{"compound": "Y8Ge5Te", "space_group": "I-4", "system": "Si substituting for Ge (site 1 of 2), 1 in 10", "method": "r2SCAN", "average DOS within approximately ±0.4 eV of the Fermi level [states/eV per atom]": 0.663}
{"compound": "YIn6(100) surface", "space_group": "P4/nbm, #125", "system": "9.8 Å film", "method": "PBEsol", "work function [eV]": 4.0}
{"compound": "Co5Te6", "space_group": "R-3, #148", "method": "PBEsol+SOC", "average DOS within approximately ±0.4 eV of the Fermi level [states/eV per atom]": 0.786}
{"compound": "Nb2AsP", "space_group": "P1", "system": "neutral Nb vacancy (site 1 of 4), 24-atom cell", "method": "PBEsol", "computed electronic gap between occupied and empty levels [eV]": 0.000}
{"compound": "CsPbBr3", "space_group": "Cmcm", "system": "Cl substituting for Br (4-fold site), 1 in 18", "method": "PBEsol", "substitution energy [eV]": -0.2}
{"compound": "chalcopyrite-type CuPN2", "system": "beryllium replacing copper (BeCu), 1 in 8", "method": "LDA", "remark": "doubtful: it includes the strain energy of another functional's geometry", "substitution energy [eV]": 0.2}
{"compound": "chalcopyrite ZnSiP2", "system": "iridium replacing silicon (IrSi), 1 in 10", "method": "HISS", "computed electronic gap between occupied and empty levels [eV]": 0.735, "total spin moment per cell [μB]": 1, "max. atomic spin moment ms [μB]": 0.350}
{"compound": "Hf3FeRh2", "space_group": "P4/mmm", "method": "LDA", "average DOS within approximately ±0.2 eV of the Fermi level [states/eV per atom]": 0.798, "spin polarisation in the vicinity of the Fermi level [%]": 10.88, "max. atomic spin moment ms [μB]": 0.781}
{"compound": "Fe2NiAl3", "space_group": "P4/mmm, #123", "system": "indium replacing aluminum (InAl) (next to 6 Al and 8 Fe), 1 in 12", "method": "v2-sregTM", "average DOS within approximately ±0.4 eV of the Fermi level [states/eV per atom]": 0.738, "spin polarisation in the vicinity of the Fermi level [%]": -37.25, "total spin moment per cell [μB]": 2.906, "max. atomic spin moment ms [μB]": 0.402}
{"compound": "CrAl3", "space_group": "I4/mmm, #139", "system": "iron replacing chromium (FeCr), 1 in 8", "method": "MACE-MPA-0 (machine-learned potential)", "substitution energy [eV]": -0.2}
{"compound": "CaRh2Ge2", "space_group": "P4/nmm", "system": "(100) surface, 8.4 Å film", "method": "r2SCAN", "work function [eV]": 4.0}
{"compound": "La6IrTe2", "space_group": "P31m, #157", "method": "r2SCAN", "lattice constant a [angstrom]": 8.851, "unit-cell parameter c [angstrom]": 4.098}
{"compound": "MgHfZrAg(110) surface", "space_group": "P4mm, #99", "system": "8.9 Å film", "method": "HSE06", "average DOS within approximately ±0.2 eV of the Fermi level [states/eV per atom]": 0.671}
{"compound": "Pt7In", "space_group": "Fm-3m", "system": "Ag substituting for In, 1 in 4", "method": "r2SCAN", "remark": "doubtful", "substitution energy [eV]": 1.3}
{"compound": "Li", "space_group": "Immm, #71", "system": "titanium substitutional (TiLi), 1 in 48", "method": "PBEsol", "remark": "doubtful", "max. atomic spin moment ms [μB]": 2.010}
{"compound": "InGa3(100) surface", "space_group": "I4/mmm, #139", "system": "8.1 Å film", "method": "HISS", "computed band gap [eV]": 0.0}
{"compound": "M-type GdTaO4", "space_group": "C2/c, #15", "system": "europium replacing gadolinium (EuGd), 1 in 4", "method": "HSE06", "remark": "doubtful", "computed widest band gap in the vicinity of the Fermi level [eV]": 3.598}
{"compound": "TiMoMn4", "space_group": "F-43m", "system": "Cu substituting for Mn, 1 in 16", "method": "HSE06", "average DOS within approximately ±0.4 eV of the Fermi level [states/eV per atom]": 0.773}
{"compound": "hexagonal-diamond Ge", "method": "HSE06", "computed band gap [eV]": 0.4}
{"compound": "Na2MgIrO4", "space_group": "P2/m, #10", "method": "optPBE-vdW", "average DOS within approximately ±0.4 eV of the Fermi level [states/eV per atom]": 0.448, "spin polarisation in the vicinity of the Fermi level [%]": -27.40, "max. atomic spin moment ms [μB]": 0.472}
{"compound": "BaAg2Te2", "space_group": "Pnma", "system": "(010) surface, 6.9 Å film", "method": "r2SCAN", "VBM depth below vacuum [eV]": 4.2}
{"compound": "Ta2Ni5(110) surface", "space_group": "Ibam, #72", "system": "11.0 Å film", "method": "r2SCAN", "average DOS within approximately ±0.2 eV of the Fermi level [states/eV per atom]": 0.666}
{"compound": "Zr3PtPd2Al3", "space_group": "P31m, #157", "system": "copper replacing palladium (CuPd), 1 in 6", "method": "r2SCAN", "substitution energy [eV]": 0.9}
{"compound": "IrCo5", "space_group": "P-62m", "system": "(10-10) surface, 15.1 Å film", "method": "r2SCAN", "magnetization M [μ_B/atom]": 1.7}
{"compound": "IrAl3", "space_group": "P42/mnm", "system": "Pt substituting for Ir, 1 in 8", "method": "HSE06", "computed electronic gap between occupied and empty levels [eV]": 0.000}
{"compound": "Ba2AuN", "space_group": "R-3m", "system": "P substituting for N, 1 in 13", "method": "HSE06", "computed widest band gap in the vicinity of the Fermi level [eV]": 1.222, "computed electronic gap between occupied and empty levels [eV]": 1.222}
{"compound": "TaTe2Se2", "space_group": "Pma2, #28", "method": "r2SCAN+rVV10", "average DOS within approximately ±0.4 eV of the Fermi level [states/eV per atom]": 0.286}
{"compound": "Ti3Cu2", "space_group": "I4/mmm, #139", "method": "PBEsol", "compression modulus [GPa]": 137}
{"compound": "CeS2", "space_group": "P4/nmm", "system": "Se substituting for S (8-fold site), 1 in 16", "method": "PBEsol", "lattice constant a [angstrom]": 3.996, "unit-cell parameter c [angstrom]": 7.623, "average distance from the dopant site to its 8 nearest neighbors [angstrom]": 2.827, "volume change per atom [%]": 0.734}
{"compound": "Nb6WIr", "space_group": "Amm2, #38", "method": "PBEsol", "ΔHf [eV per atom]": -0.2}
{"compound": "Ba3SiO", "space_group": "Imma, #74", "system": "phosphorus replacing oxygen (PO), 1 in 6", "method": "optB86b-vdW", "computed widest band gap in the vicinity of the Fermi level [eV]": 0.225, "computed electronic gap between occupied and empty levels [eV]": 0.000, "lab value": "undoped Ba3SiO (orthorhombic inverse perovskite, Pnma): band gap = 0.62 eV (ceramic, 300 K, diffuse reflectance)"}
{"compound": "Hf2Co6B(111) surface", "space_group": "Fm-3m, #225", "system": "17.2 Å film", "method": "PBEsol", "average DOS within approximately ±0.2 eV of the Fermi level [states/eV per atom]": 0.895, "spin polarisation in the vicinity of the Fermi level [%]": -27.56, "max. atomic spin moment ms [μB]": 0.674}